Calculated properties

1. W5O12F6 (space group No. 1): r2SCAN+rVV10 shear modulus G 19 GPa, Young's modulus 47 GPa
2. Sn(SO4)F2 (space group No. 14): r2SCAN+rVV10 formation energy from the elements -1.85 eV per atom
3. Ba15Sc16Ir4O45 (space group C2/m): the study of doping limits (r2SCAN, against HSE06's band edges) VBM-referenced Fermi energy at the hole-doping limit -0.44 eV, n-type dopability limit below the conduction-band minimum (CBM) 1.86 eV
4. NdCoAsO (space group P4/nmm): r2SCAN meta-GGA calculated density 7.38 g cm⁻³, energy relative to competing phases -36 meV/atom, density of states at the Fermi level 0.23 per eV per atom
5. Sb2P2TeO8(PO4)2(P2O7) (space group No. 148): G0W0@r2SCAN computed Eg (G0W0) 4.26 eV
6. Ca11LaYPd11F72 (space group No. 1): r2SCAN meta-GGA magnetic moment 0.00 μB/atom
7. 2H-CuAlO2 (space group P63/mmc), (10-10) surface: r2SCAN meta-GGA valence band maximum below the vacuum level 4.82 eV
8. La16AuIn15O48 (space group No. 2): r2SCANh volume 14.0 A^3/atom
9. Ni5PtO8 (space group No. 212): r2SCAN meta-GGA computed bandgap 0.21 eV
10. ordered LiTa0.5Nb0.5O3 (space group No. 146): DD-RSH-CAM with spin-orbit coupling computed bandgap difference (lowest direct − fundamental, DD-RSH-CAM) 0.07 eV
11. AlTi3SiN6 (space group No. 11): r2SCAN meta-GGA volume 10.1 A^3/atom
12. Ca2AgAsSe (space group No. 187): r2SCAN meta-GGA shear modulus G 30 GPa, Young's modulus 76 GPa
13. Ti2TaGa2C2 (space group No. 164), (0001) surface, sites: 2: RPA, on RPBE's structures ΔE_ads of CO at the RPA level -0.06 eV
14. KY2PS2 (space group No. 164): r2SCAN meta-GGA volume 24.9 A^3/atom
15. silicon monoselenide (SiSe) (space group No. 12), (100) surface: r2SCAN+rVV10 valence band maximum below the vacuum level 5.45 eV
16. AgVF6 (space group No. 206): r2SCAN meta-GGA magnetic moment 0.00 μB/atom
17. RbHoCdSe3 (space group No. 63): r2SCAN+rVV10 B0 28 GPa
18. Th3MnSi5 (space group No. 74): r2SCAN meta-GGA volume 20.6 A^3/atom
19. Ba24In15SbP32 (space group P1): HSEsol computed Eg^SOC 1.29 eV, calculated density 4.81 g cm⁻³
20. PrNiB (space group No. 129): r2SCAN meta-GGA volume 17.7 A^3/atom
21. TaZn2Al (space group No. 123): r2SCAN meta-GGA calculated density 9.43 g cm⁻³, energy relative to competing phases 43 meV/atom, energy of cohesion 3.83 eV per atom, density of states at the Fermi level 0.20 per eV per atom
22. Mg2P2Se6 (space group No. 148): r2SCAN+rVV10 B0 28 GPa
23. NiP3 (space group Im-3), (110) surface, no spin: r2SCAN meta-GGA γ_surf 0.90 J/m2
24. ordered AlSe0.5S0.5 (space group No. 160), H at an interstitial site: the study of a defect (r2SCAN+rVV10, against HSE06's band edges) ΔHf of the defect at EF = E_VBM + Eg/2 in its most favorable growth limit 0.86 eV
25. CaBi2Se4 (space group No. 166): HSE06 hybrid DFT computed smallest valence-to-conduction band separation at the same k-point 1.31 eV, computed Eg^SOC 0.56 eV
26. Cu2Au9Be (space group No. 63): r2SCAN meta-GGA formation energy from the elements -0.02 eV per atom
27. 2H-WTe2 (space group P63/mmc): HSE06 hybrid DFT computed bandgap 1.33 eV [expt.: WTe2 (1T' monolayer, Pmn21): band gap = 0.06 eV (monolayer, film, ARPES)]
28. VMo2Si6 (space group No. 71), (112) surface: r2SCAN meta-GGA E_vac − EF 4.31 eV
29. KBaHfNbO6 (space group F-43m): r2SCAN meta-GGA computed bandgap 2.91 eV
30. La3RuPt2In3 (space group No. 189), (11-21) surface: RPBE RPBE-calculated carbon adsorption energy ΔE_C* 2.61 eV
31. Ca2OSe (space group No. 47): r2SCAN meta-GGA calculated density 3.60 g cm⁻³, energy relative to competing phases 109 meV/atom, energy of cohesion 5.05 eV per atom
32. Cs2K2MgIn2As4 (space group Pbcm): r2SCAN+rVV10 formation energy from the elements -0.68 eV per atom